Calculated properties

1. CoNi₉Zn₂ [P4/mmm, tetragonal]: DFT-r2SCAN Drude plasma energy ħΩ_p 5.06 eV, Fermi-surface rms average of vF 4.19 ×10⁵ m/s, ρλ 10.1 ×10⁻¹⁶ Ω m², smallest intraband plasma frequency 4.62 eV, maximum Drude plasma frequency 5.26 eV, ρλ product along the best axis 8.89 ×10⁻¹⁶ Ω m²
2. hcp lithium metal: DFT-r2SCAN Drude plasma energy ħΩ_p 6.65 eV, Fermi-surface rms average of vF 8.78 ×10⁵ m/s, ρλ 10.1 ×10⁻¹⁶ Ω m², smallest intraband plasma frequency 6.63 eV, maximum Drude plasma frequency 6.68 eV, ρλ product along the best axis 9.97 ×10⁻¹⁶ Ω m² [expt.: Li (Im-3m): plasma energy = 6.4 eV (Drude fit to optical data)]
3. CaNiAg [Imma, orthorhombic]: DFT-r2SCAN Drude plasma energy ħΩ_p 3.76 eV, Fermi-surface rms average of vF 4.83 ×10⁵ m/s, ρλ 17.7 ×10⁻¹⁶ Ω m², smallest intraband plasma frequency 3.67 eV, maximum Drude plasma frequency 3.82 eV, ρλ product along the best axis 16.9 ×10⁻¹⁶ Ω m²
4. TaRh3Zn2 [Cmmm]: DFT-r2SCAN Drude plasma energy ħΩ_p 2.57 eV, Fermi-surface rms average of vF 3.51 ×10⁵ m/s, ρλ 29.8 ×10⁻¹⁶ Ω m², smallest intraband plasma frequency 2.26 eV, maximum Drude plasma frequency 2.74 eV, ρλ product along the best axis 26.7 ×10⁻¹⁶ Ω m²
5. Zr₂Ir₂Ge [C2/c, monoclinic]: DFT-r2SCAN Drude plasma energy ħΩ_p 2.47 eV, Fermi-surface rms average of vF 3.07 ×10⁵ m/s, ρλ 26.5 ×10⁻¹⁶ Ω m², smallest intraband plasma frequency 1.89 eV, maximum Drude plasma frequency 2.88 eV, ρλ product along the best axis 20.9 ×10⁻¹⁶ Ω m²
6. Hg2Cd [I4/mmm]: DFT-r2SCAN Drude plasma energy ħΩ_p 7.73 eV, Fermi-surface rms average of vF 13.8 ×10⁵ m/s, ρλ 11.7 ×10⁻¹⁶ Ω m², smallest intraband plasma frequency 7.34 eV, maximum Drude plasma frequency 8.45 eV, ρλ product along the best axis 9.82 ×10⁻¹⁶ Ω m²
7. Hf₄CuGe₄ [C2/m, monoclinic]: DFT-r2SCAN Drude plasma energy ħΩ_p 3.25 eV, Fermi-surface rms average of vF 4.39 ×10⁵ m/s, ρλ 21.8 ×10⁻¹⁶ Ω m², smallest intraband plasma frequency 2.89 eV, maximum Drude plasma frequency 3.55 eV, ρλ product along the best axis 18.2 ×10⁻¹⁶ Ω m²
8. Sc₆RhSn₂ [P6̄2m, hexagonal]: DFT-r2SCAN Drude plasma energy ħΩ_p 2.80 eV, Fermi-surface rms average of vF 3.23 ×10⁵ m/s, ρλ 22.8 ×10⁻¹⁶ Ω m², smallest intraband plasma frequency 1.47 eV, maximum Drude plasma frequency 4.37 eV, ρλ product along the best axis 9.98 ×10⁻¹⁶ Ω m²
9. Hf3Zr3TaN8 [R-3m]: DFT-r2SCAN Drude plasma energy ħΩ_p 4.84 eV, Fermi-surface rms average of vF 6.49 ×10⁵ m/s, ρλ 14.8 ×10⁻¹⁶ Ω m²
10. La₂InGe₂ [Pbam, orthorhombic]: DFT-r2SCAN Drude plasma energy ħΩ_p 2.34 eV, Fermi-surface rms average of vF 3.82 ×10⁵ m/s, ρλ 36.4 ×10⁻¹⁶ Ω m², smallest intraband plasma frequency 1.44 eV, maximum Drude plasma frequency 3.30 eV, ρλ product along the best axis 18.4 ×10⁻¹⁶ Ω m²
11. ZrRuRhAl [F4̄3m, cubic]: DFT-r2SCAN Drude plasma energy ħΩ_p 0.89 eV, Fermi-surface rms average of vF 3.32 ×10⁵ m/s, ρλ 225 ×10⁻¹⁶ Ω m²
12. Ta₈Tc [I4/mmm, tetragonal]: DFT-r2SCAN Drude plasma energy ħΩ_p 6.07 eV, Fermi-surface rms average of vF 5.22 ×10⁵ m/s, ρλ 7.33 ×10⁻¹⁶ Ω m², smallest intraband plasma frequency 5.19 eV, maximum Drude plasma frequency 7.53 eV, ρλ product along the best axis 4.59 ×10⁻¹⁶ Ω m²
13. NiMnSe₃ [R3̄, rhombohedral]: DFT-r2SCAN Drude plasma energy ħΩ_p 0.98 eV, Fermi-surface rms average of vF 2.26 ×10⁵ m/s, ρλ 130 ×10⁻¹⁶ Ω m², smallest intraband plasma frequency 0.96 eV, maximum Drude plasma frequency 1.01 eV, ρλ product along the best axis 129 ×10⁻¹⁶ Ω m²
14. Sc₄BiAs₂ [Cmcm, orthorhombic]: DFT-r2SCAN Drude plasma energy ħΩ_p 2.22 eV, Fermi-surface rms average of vF 2.61 ×10⁵ m/s, ρλ 27.5 ×10⁻¹⁶ Ω m², smallest intraband plasma frequency 1.21 eV, maximum Drude plasma frequency 2.66 eV, ρλ product along the best axis 19.0 ×10⁻¹⁶ Ω m²
15. CaRh₂GaSn [P4/nmm, tetragonal]: DFT-r2SCAN Drude plasma energy ħΩ_p 3.98 eV, Fermi-surface rms average of vF 4.79 ×10⁵ m/s, ρλ 16.9 ×10⁻¹⁶ Ω m², smallest intraband plasma frequency 3.07 eV, maximum Drude plasma frequency 4.36 eV, ρλ product along the best axis 14.0 ×10⁻¹⁶ Ω m²
16. MgZrFe₄ [F4̄3m, cubic]: DFT-r2SCAN Drude plasma energy ħΩ_p 3.56 eV, Fermi-surface rms average of vF 2.57 ×10⁵ m/s, ρλ 12.8 ×10⁻¹⁶ Ω m², degree of transport spin polarisation 33 %